Calculated properties

Q: What does DFT-r2SCAN give for Al$_2$AgY (R-3m)?
A: The formation energy is -0.46 eV per atom.

Q: What does DFT-r2SCAN give for Lu$_5$Ge$_3$ (P6$_3$/mcm)?
A: The volume is 22.8 Å³ per atom.

Q: What does PBE0 give for SbF3 (Aea2)?
A: The magnetic moment is 0.00 μB per atom.

Task: estimate the optB86b-vdW result for alpha-copper(I) tetrachloroaluminate.
Answer: volume 23.6 Å³ per atom
Experiment gives CuAlCl4 (Pna21) a volume of 25.06 Å³/atom (293 K, diffraction).